When TaZr2Ru4Ge2Si2 (Immm) is calculated with PBEsol, the elastic Debye temperature θ_D is 410.0 K. When orthorhombic BiNbO4 (bismuth orthoniobate) (Cmc2_1, No. 36) is calculated with PET-OMat-S (machine-learned potential), the volume is 14.7 Å3/atom. In experiments on BiNbO4 (P-1), the volume is 13.55 Å³/atom (diffraction). When Ga5Te6 (C2/m) is calculated with MACE-MPA-0 (machine-learned potential), the volume is 26.6 Å3/atom. We ran PBEsol on tetragonal Ta2Ru4CoNi (P4/mmm, No. 123) (-1% uniaxial strain parallel to [001]) and found that its calculated energy band gap is 0.00 eV. When trigonal CrSCl (chromium thiochloride) (P3m1, No. 156) is calculated with HSE06, the magnetization M is 1.00 μB/atom. We ran PBEsol on B4P3As (I-42m) (-3% uniaxial strain along [001]) and found that its strain energy is 10.11 meV atom⁻¹ and its uniaxial normal stress (compression negative) is -8.765 GPa. When hexagonal Hf6ZnBi2 (P-62m, No. 189) is calculated with SOGGA11, the formation energy per atom is -0.31 eV atom⁻¹. When orthorhombic ScPt2Sn (Cmcm, No. 63) (constrained to the ScPt2Ge lattice) is calculated with HSE03, the calculated energy band gap is 0.00 eV. We ran WC on trigonal Pt2PdCo3 (P3m1, No. 156) and found that its magnetization M is 1.05 μB/atom. We ran rSCAN on tetragonal TiRh (-1.5% uniaxial strain parallel to [001]) and found that its calculated energy band gap is 0.00 eV. As measured, unstrained TiRh (phase not stated) has a band gap of 0 eV (a metal, no gap). When monoclinic Ge2H8N2 (P2_1/c, No. 14) (pressure: 2 GPa) is calculated with HSE06+D3, the a-axis lattice constant is 5.187 angstrom, the b lattice parameter is 5.954 angstrom, the c-axis length is 8.144 angstrom, the theoretical density is 2.600 g cm⁻³, the mean nearest-neighbour distance is 1.269 angstrom and the average nearest-neighbor distance at the 2-coordinate Ge site is 1.524 angstrom. We ran r2SCAN on tetragonal Sr6AgIn (I4/mmm, No. 139) and found that its electronic DOS in a window of about ±0.2 eV centered on the Fermi energy is 0.965 states/eV per atom. We ran PET-OMat-S (machine-learned potential) on rhombohedral Mg3Pt2In2 (R-3m, No. 166) and found that its volume is 19.6 Å3/atom. When monoclinic B2ClBr5 (Pm, No. 6) (pressure: 2 GPa) is calculated with HSE06+D3, the volume is 26.7 Å3/atom. We ran TPSS on rhombohedral Ge3SiC6 (R3m, No. 160) (remark: doubtful: it includes the strain energy of another functional's geometry) and found that its formation energy per atom is 0.79 eV atom⁻¹. We ran WC on K2SF2Cl4 (I4/mmm) (remark: doubtful: it includes the strain energy of another functional's geometry) and found that its formation energy per atom is -1.41 eV atom⁻¹. We ran PET-MAD-S 1.6 (machine-learned potential) on tetragonal TiLi (P4/nmm, No. 129) and found that its C44 is 27.39 GPa, its ν_H is 0.202, its longitudinal wave velocity of the polycrystalline aggregate is 5.109 km s⁻¹, its polycrystalline shear wave velocity is 3.123 km s⁻¹ and its elastic Debye temperature θ_D is 387.6 K. When SnTeS4 (P2/m) (+4.5% shear strain between [100] and [010]) is calculated with GW (G0W0@r2SCAN), the calculated energy band gap is 1.37 eV. We ran r2SCAN on Pd3Si (Pm-3m) and found that its compression modulus is 195 GPa. When rutile VO2 (P42/mnm) is calculated with PBEsol, the compression modulus is 248 GPa. Experiment gives VO2 (monoclinic M1, P21/c) a bulk modulus of 194 GPa (single crystal, 300 K, single-crystal XRD equation of state). When orthorhombic Ba2Lu2O5 (Ima2, No. 46) is calculated with HSE06, the calculated energy band gap is 3.81 eV. When rhombohedral KNaLiAg3P2 (R3m, No. 160) is calculated with SOGGA11-X, the calculated energy band gap is 2.56 eV. When orthorhombic Cs2PdO2 (Immm, No. 71) (constrained to the Rb2PdO2 lattice) is calculated with HSE06, the calculated energy band gap is 2.72 eV. When tetragonal Ta5Nb4 (I4/mmm, No. 139) (-1.5% uniaxial strain parallel to [001]) is calculated with r2SCAN, the electronic DOS in a window of about ±0.2 eV centered on the Fermi energy is 1.335 states/eV per atom, the strain energy is 2.083 meV atom⁻¹ and the uniaxial normal stress (compression negative) is -2.257 GPa. We ran LDA on monoclinic Mn3AlTe6 (Pm, No. 6) (pressure: 1.5 GPa) and found that its magnetization M is 0.89 μB/atom. We ran HSE06 on orthorhombic RuC (ruthenium monocarbide) (Immm, No. 71) and found that its volume is 10.4 Å3/atom. When tetragonal Y2Cu2In (P4/mbm, No. 127) is calculated with SG4, the electronic DOS in a window of about ±0.2 eV centered on the Fermi energy is 0.784 states/eV per atom. When trigonal ScGe2BiTe5 (P3m1, No. 156) (biaxially strained by -1% in the (0001) plane) is calculated with r2SCAN+rVV10, the out-of-plane strain ε_⊥ for the (0001) orientation is 0.773 %. We ran r2SCAN on orthorhombic AlVO4 (aluminium orthovanadate) (Cmcm, No. 63) and found that its directionally averaged hole effective mass (harmonic mean) is 1.935 m₀, its Hill shear modulus is 75.22 GPa, its Young's modulus (Voigt–Reuss–Hill average) is 186.9 GPa, its ν_H is 0.242 and its longitudinal wave velocity of the polycrystalline aggregate is 7.789 km s⁻¹. When hexagonal Zr6PtSe2 (P-62m, No. 189) is calculated with optPBE-vdW, the formation energy per atom is -0.83 eV atom⁻¹. We ran HSE06 on cubic AgZn5 (F-43m, No. 216) and found that its electronic DOS in a window of about ±0.2 eV centered on the Fermi energy is 0.221 states/eV per atom, its Hill shear modulus is 7.91 GPa, its Young's modulus (Voigt–Reuss–Hill average) is 22.95 GPa, its ν_H is 0.451, its longitudinal wave velocity of the polycrystalline aggregate is 3.378 km s⁻¹ and its polycrystalline shear wave velocity is 1.009 km s⁻¹. We ran HSE06+D3(BJ) on triclinic C8H7BrO2Ru (P-1, No. 2) (pressure: 6 GPa) and found that its volume is 9.2 Å3/atom. In experiments on C8H7BrO2Ru (P-1) at ambient pressure, the volume is 12.71 Å³/atom (298 K, diffraction).